DFT results

Q: What does HSE give for the hexagonal Mg2Ga (10-10) surface (space group No. 189) (film thickness 13.4 Å) (remark: doubtful: it includes the strain energy of another functional's geometry)?
A: The surface energy is 0.79 J/m2.

Q: What does HSE12 give for the (001) surface of Mn5Ga6 (space group Immm) (11.8 Å film)?
A: The computed band gap Eg is 0.00 eV.

Q: What does GGA-PBEsol give for tetragonal Ag2AuVSe4 (space group No. 111)?
A: The ΔEf is -0.26 eV atom⁻¹.

Q: What does r2SCAN+SOC give for As substituting for Si (site 1 of 5) in Ge8Si5C3 (space group Cm) (1 in 15)?
A: The density of states within about 0.4 eV of the Fermi energy is 0.143 states/eV per atom.

Task: estimate the r2SCAN+rVV10 result for a lanthanum dopant on a thorium site in monoclinic K2BaThS4 (space group No. 10) (sublattice concentration 1/4).
Answer: substitution energy E_sub 1.79 eV

Task: estimate the r²SCAN result for a mercury dopant on an indium site in tetragonal AuAg2In (space group No. 119) (sublattice concentration 1/8).
Answer: average distance from the dopant site to its 12 nearest neighbors 2.969 Å and change in cell volume per atom -0.026 %

Task: estimate the r²SCAN result for the tetragonal Sc3SnO (1 0 0) surface (space group No. 127) (film thickness 6.2 Å).
Answer: nearest-neighbor distance averaged over all atoms 2.263 Å, film thickness (nucleus to nucleus) 5.119 Å and smallest interatomic separation 2.012 Å

Task: estimate the r²SCAN result for orthorhombic B3AlSb3As (space group No. 25).
Answer: average volume per atom 19.5 Å³ per atom

Q: What does HSE give for the tetragonal Ti4WRu3 (1 1 0) surface (space group No. 123) (film thickness 4.3 Å)?
A: The computed band gap Eg is 0.00 eV.

Task: estimate the GGA-PBEsol result for cubic Ta7Ag (space group No. 229).
Answer: ΔEf 0.12 eV atom⁻¹

Task: estimate the HSE result for the tetragonal La4YIn5 (1 0 1) surface (space group No. 123) (film thickness 11.2 Å).
Answer: density of states within about 0.2 eV of the Fermi energy 0.672 states/eV per atom

Task: estimate the HSE result for the neutral calcium vacancy in trigonal BaCaAu2Sb2 (space group No. 164) (24-atom cell, μi = μi(pure element)) (remark: doubtful: it includes the strain energy of another functional's geometry).
Answer: E_f 3.43 eV

Task: estimate the r²SCAN result for an arsenic dopant on an aluminum site (site 3 of 3) in hexagonal WAl5 (space group No. 182) (x_As = 10%).
Answer: a-axis lattice constant 4.888 Å, unit-cell edge length c 8.820 Å, average distance from the dopant site to its 12 nearest neighbors 2.793 Å and change in cell volume per atom 0.729 %

Task: estimate the HSE result for the monoclinic V8Mo4Cr (1 0 0) surface (space group No. 12) (film thickness 8.5 Å).
Answer: density of states within about 0.2 eV of the Fermi energy 0.626 states/eV per atom

Task: estimate the GGA-PBEsol result for cubic ScHfIrCo (space group No. 216).
Answer: density of states within about 0.2 eV of the Fermi energy 0.573 states/eV per atom, Fermi-surface average of vF 3.684 10⁵ m/s, spin polarization near the Fermi level 12.98 %, G_VRH 68.20 GPa, Hill Young's modulus EH 180.9 GPa and elastic stiffness coefficient c11 249.5 GPa

Task: estimate the DSH result for a sulfur dopant on an oxygen site (6-fold site) in trigonal BaSr2MgSi2O8 (space group No. 164) (sublattice concentration 1/24).
Answer: computed largest energy gap near the Fermi level 7.750 eV and computed occupied-unoccupied gap 7.750 eV

Task: estimate the GGA-PBEsol result for a platinum dopant on a silver site in rhombohedral Ba4Ag2Ga (space group No. 166) (sublattice concentration 1/8).
Answer: density of states within about 0.4 eV of the Fermi energy 0.806 states/eV per atom

Q: What does rev-vdW-DF2 give for a tantalum dopant on a niobium site in tetragonal TiNbAl2 (space group No. 123) (sublattice concentration 1/8) (remark: doubtful: it includes the strain energy of another functional's geometry)?
A: The substitution energy E_sub is 0.23 eV.

Task: estimate the GGA-PBEsol result for the orthorhombic La3Pd3Ge (0 1 0) surface (space group No. 44) (film thickness 8.6 Å).
Answer: surface energy 1.15 J/m2

Q: What does r2SCAN+SOC give for a tin dopant on an aluminum site in orthorhombic Y3AlC3 (space group No. 51) (sublattice concentration 1/4) (remark: doubtful: it includes the strain energy of another functional's geometry)?
A: The substitution energy E_sub is -0.18 eV.

Q: What does PET-MAD-S 1.6 (machine-learned potential) give for a neutral Al vacancy (next to 6 Al, 3 Cu and 3 Ti) in Ti2CuAl (space group P3m1) (32-atom cell, from the pure elements)?
A: The E_f is 2.05 eV.

Q: What does GGA-PBEsol give for a thin (10-10)-oriented layer of Mn2Fe3Al4 (around 14 Å in thickness, indices relative to the ordered structure's axes, outermost Al exchanged for In)?
A: The density of states within about 0.2 eV of the Fermi energy is 0.898 states/eV per atom, the spin polarization near the Fermi level is -26.35 % and the largest local spin magnetic moment μ_spin is 3.250 μ_B.

Q: What does r²SCAN give for the monoclinic CuAl2Se3I (0 1 0) surface (space group No. 8) (film thickness 9.7 Å)?
A: The computed Eg (direct) is 1.213 eV.

Q: What does HISS give for an arsenic dopant on a tellurium site (site 1 of 2) in monoclinic Ag2Ga2STe3 (space group No. 5) (sublattice concentration 1/12)?
A: The computed largest energy gap near the Fermi level is 0.842 eV, the computed occupied-unoccupied gap is 0.719 eV, the total spin magnetic moment of the cell is 1 μ_B and the largest local spin magnetic moment μ_spin is 0.340 μ_B.

Task: estimate the BEEF-vdW result for the monoclinic nickel(II) pyrophosphate (1 1 0) surface (space group No. 12) (film thickness 5.0 Å) (remark: not the ground state).
Answer: magnetization M 0.36 Bohr magnetons per atom

Q: What does HSE give for the orthorhombic iron monoaluminide (0 0 1) surface (space group No. 74) (film thickness 12.2 Å)?
A: The computed band gap Eg is 0.00 eV.
When bulk FeAl (Pm-3m) is measured, the band gap is 0 eV (metallic, no gap).

Task: estimate the LDA result for a neutral lead-on-indium antisite defect in a sheet of In2PbF4 (28-atom cell, μi = μi(pure element)) (remark: doubtful: it includes the strain energy of another functional's geometry).
Answer: E_f 1.58 eV

Task: estimate the sX-LDA result for the rhombohedral strontium nitride hydride (10-10) surface (space group No. 166) (film thickness 5.4 Å).
Answer: computed Eg (direct) 0.544 eV

Task: estimate the PBEsol+U+SOC result for hexagonal GdPdSb (space group No. 186).
Answer: density of states within about 0.2 eV of the Fermi energy 0.149 states/eV per atom, largest local spin magnetic moment μ_spin 6.867 μ_B and highest atom-resolved orbital moment mL in absolute value 0.004 μ_B

Task: estimate the PET-MAD-S 1.6+D3(BJ) (machine-learned potential) result for tetragonal CsKNa2Mg4Bi4 (space group No. 107).
Answer: G_VRH 10.92 GPa, Hill Young's modulus EH 26.80 GPa, highest phonon frequency at q = 0 for the cell used in the calculation 287.2 cm^-1, energy relative to the composition-weighted average of KNaMg2Bi2 and CsNaMg2Bi2 in their P4mm forms 11.08 meV/atom, Poisson's ratio (Voigt–Reuss–Hill average) 0.228 and polycrystalline longitudinal sound velocity 2.526 km/s

Task: estimate the GGA-PBEsol result for an arsenic dopant on a tin site in tetragonal Cu2HgSnS4 (space group No. 121) (sublattice concentration 1/4).
Answer: substitution energy E_sub 1.45 eV

Q: What does r²SCAN give for a tin dopant on a gallium site in orthorhombic Mg3Ga (space group No. 59) (sublattice concentration 1/8)?
A: The density of states within about 0.4 eV of the Fermi energy is 0.382 states/eV per atom.